Measurements on unstrained Ca3Cu2Zn2P4 (P-3m1) find a volume of 18.71 Å³/atom (diffraction). According to r2SCAN+rVV10, trigonal Ca3Cu2Zn2P4 (P-3m1) (-4.5% uniaxial strain along [0001]) has a volume per atom of 17.9 Å³ per atom.
According to DFT (r2SCAN), WC-type NbN (remark: without LO-TO splitting) has an ω_max(Γ) of 534 1/cm.
At the PET-MAD-S 1.6+D3(BJ) (machine-learned potential) level, monoclinic Hg2At3Br (Cm) shows a bulk elastic modulus of 8 GPa.
According to PET-MAD-S 1.6 (machine-learned potential), tetragonal MgSnN2 (I-42d) (remark: without LO-TO splitting) has an ω_max(Γ) of 649 1/cm.
At the DFT-PBEsol level, monoclinic AgAlTeSe (Pm) shows a bulk elastic modulus of 46 GPa.
According to DFT-PBEsol, tetragonal Rh2PdSi2 (P4/mbm) has a bulk resistivity at room temperature of 17.6 μΩ-cm.
At the DFT-PBEsol level, hexagonal Ni2GaSi (P63/mmc) (on the lattice of Ni2GaAl) shows a density of states N(E) averaged over approximately E_F ± 0.2 eV of 0.311 states/eV per atom.
According to vdW-DF3-opt2, monoclinic K2GaInO4 (P2/m) has a volume per atom of 13.4 Å³ per atom.